DFT results

MS2 gives a freestanding sheet of VSn2S6 (remark: doubtful) a density of states N(E) averaged over approximately E_F ± 0.2 eV of 0.311 states/eV per atom.
AM05 predicts that HfB in Fm-3m (on the lattice of HfC) has a density of states N(E) averaged over approximately E_F ± 0.2 eV of 0.484 states/eV per atom and a mean magnitude of the group velocity on the Fermi surface of 7.374 10⁵ m/s.
AM05 gives AuBNBr in P3m1 (remark: doubtful) a density of states N(E) averaged over approximately E_F ± 0.2 eV of 0.190 states/eV per atom.
PBE predicts that Mn2Fe2PtNi3 in Amm2 has a density of states N(E) averaged over approximately E_F ± 0.2 eV of 0.918 states/eV per atom, a spin polarization near the Fermi level of -26.26 % and a maximum local spin moment of 3.067 Bohr magnetons.
PBEsol predicts that Pt4AgAuIn2 in P4/mmm has a density of states N(E) averaged over approximately E_F ± 0.2 eV of 0.186 states/eV per atom.
LAK predicts that NbMoCN in P3m1 has a density of states N(E) averaged over approximately E_F ± 0.2 eV of 0.285 states/eV per atom and a mean magnitude of the group velocity on the Fermi surface of 3.773 10⁵ m/s.
PBE gives FeAs in P63/mmc a density of states N(E) averaged over approximately E_F ± 0.2 eV of 0.855 states/eV per atom, a mean magnitude of the group velocity on the Fermi surface of 3.416 10⁵ m/s, a spin polarization near the Fermi level of -31.91 % and a maximum local spin moment of 0.947 Bohr magnetons. In the lab, FeAs (orthorhombic MnP-type, Pnma) shows an ordered moment of 0.5 μB (powder, for Fe, 12 K, neutron diffraction).
PBE predicts that gamma-MoC in P-6m2 has a density of states N(E) averaged over approximately E_F ± 0.2 eV of 0.213 states/eV per atom and a mean magnitude of the group velocity on the Fermi surface of 5.598 10⁵ m/s.
PW91 gives SrCaCu2O4 in I4/mmm (+1% biaxial strain in the (001) plane, other dimensions held) a density of states N(E) averaged over approximately E_F ± 0.2 eV of 0.197 states/eV per atom, an E(ε) − E(0) of 2.789 meV/atom and a direction-averaged in-plane stress σ_ip (positive for tension) of 3.703 GPa.
r²SCAN gives AgCuPdSn in Pm (+1.2% biaxial strain in the (100) plane) a density of states N(E) averaged over approximately E_F ± 0.2 eV of 0.348 states/eV per atom, an E(ε) − E(0) of 1.860 meV/atom and a direction-averaged in-plane stress σ_ip (positive for tension) of 1.532 GPa.
r²SCAN gives ZrTiSiGe in Pmm2 a density of states N(E) averaged over approximately E_F ± 0.2 eV of 0.435 states/eV per atom.
r²SCAN gives Ag5CdSn2 in Pmm2 (+1% uniaxial strain along [100]) a density of states N(E) averaged over approximately E_F ± 0.2 eV of 0.230 states/eV per atom.
PBE+D3(BJ) gives bct Sn in I4/mmm a density of states N(E) averaged over approximately E_F ± 0.2 eV of 0.549 states/eV per atom, a mean magnitude of the group velocity on the Fermi surface of 15.28 10⁵ m/s, a VRH shear modulus G of 11.29 GPa, a Young's modulus E in the Hill approximation of 31.51 GPa, an elastic tensor component C11 of 55.12 GPa and an elastic tensor component C12 of 45.49 GPa. As measured, Sn (β (tetragonal), I41/amd) has a shear modulus of 20.6 GPa. As measured, Sn (β, I41/amd) has a Young's modulus of 54 GPa.
LAK predicts that PtCu3 in Pm-3m has a density of states N(E) averaged over approximately E_F ± 0.2 eV of 0.380 states/eV per atom.
LDA predicts that ZrN in P63/mmc (under biaxial strain of -1.5% in the (0001) plane) has a density of states N(E) averaged over approximately E_F ± 0.2 eV of 0.270 states/eV per atom, an E(ε) − E(0) of 10.12 meV/atom and a direction-averaged in-plane stress σ_ip (positive for tension) of -9.507 GPa.
PBEsol gives PtSnWSe6 in P3m1 a density of states N(E) averaged over approximately E_F ± 0.2 eV of 0.196 states/eV per atom.